{"formula": "Au2Al2S2TeSe", "sg": "P1", "xc": "TASK", "hole mass (harmonic mean over directions) [m_e]": 0.592}
{"formula": "CuTaO3", "sg": "C2/m", "xc": "r2SCAN", "highest zone-centre vibration of the computed cell [cm⁻¹]": 923.8}
{"formula": "In2STe2", "sg": "Imm2", "xc": "r2SCAN", "shear modulus (Hill average) [GPa]": 12.27, "Young's modulus (Hill average) [GPa]": 30.55, "Poisson's ratio (Hill average)": 0.245, "longitudinal speed of sound in a polycrystal [km/s]": 2.683, "transverse speed of sound in a polycrystal [km/s]": 1.560}
{"formula": "Ca4Po3Te", "sg": "Pm-3m, No. 221", "case": "+1.2% biaxial strain parallel to (001)", "xc": "PBEsol", "computed band gap [eV]": 1.3}
{"formula": "Ni3AgN", "sg": "Pm-3m, No. 221", "case": "-3% biaxial strain parallel to (001)", "xc": "HSE06", "net moment [μB/atom]": 0.3}
{"formula": "MgHgTe2", "sg": "P-4m2, No. 115", "case": "-0.5% biaxial strain parallel to (001)", "xc": "PBEsol", "volume [Å³/atom]": 34}
{"formula": "cubic CdO2", "sg": "Pa-3, No. 205", "xc": "HSE06+BSE", "binding energy of the lowest direct exciton [eV]": 0.754}
{"formula": "InGaPAs", "sg": "R3m, No. 160", "case": "-4.5% biaxial strain in (0001), no Poisson relaxation", "xc": "CHGNet 0.3.0 (machine-learned potential)", "remark": "without LO-TO splitting", "top optical phonon [cm-1]": 323}
{"formula": "CoAuBi3", "sg": "P21/m", "case": "+1% biaxial strain in the (001) plane", "xc": "r2SCAN", "computed band gap [eV]": 0.0}
{"formula": "Br", "sg": "P21/c, No. 14", "xc": "rVV10", "volume [Å³/atom]": 31, "measured": "Br (Cmce): volume = 33.99 Å³/atom (250 K, diffraction)"}
{"formula": "YHCl2", "sg": "P63/mmc, No. 194", "case": "in the LaHCl2 lattice", "xc": "HSE06+D3(BJ)", "computed band gap [eV]": 4.9}
{"formula": "Sc3RuCu2", "sg": "P4/mmm, No. 123", "xc": "PET-OMat-S (machine-learned potential)", "elastic constant C44 [GPa]": 47.71, "Poisson's ratio (Hill average)": 0.305, "longitudinal speed of sound in a polycrystal [km/s]": 5.193, "transverse speed of sound in a polycrystal [km/s]": 2.748, "elastic Debye temperature [K]": 355.7}
{"formula": "Mg4YSc3Ir2", "sg": "Amm2", "case": "-2.25% biaxial strain in the (010) plane, other dimensions held", "xc": "PBEsol", "remark": "without LO-TO splitting", "top optical phonon [cm-1]": 283}
{"formula": "ScGaAl2N4", "sg": "P2/m, No. 10", "xc": "HSE06", "computed smallest direct gap [eV]": 3.136, "hole mass (harmonic mean over directions) [m_e]": 0.553}
{"formula": "In2SiSTe2", "sg": "P3m1, No. 156", "xc": "r2SCAN+rVV10", "remark": "doubtful: it includes the strain energy of another functional's geometry", "energy of formation [eV/atom]": -0.2}
{"formula": "NiPtCuAl", "sg": "Pmmm, No. 47", "case": "in the AgPtCuAl lattice", "xc": "r2SCAN", "remark": "without LO-TO splitting", "top optical phonon [cm-1]": 220}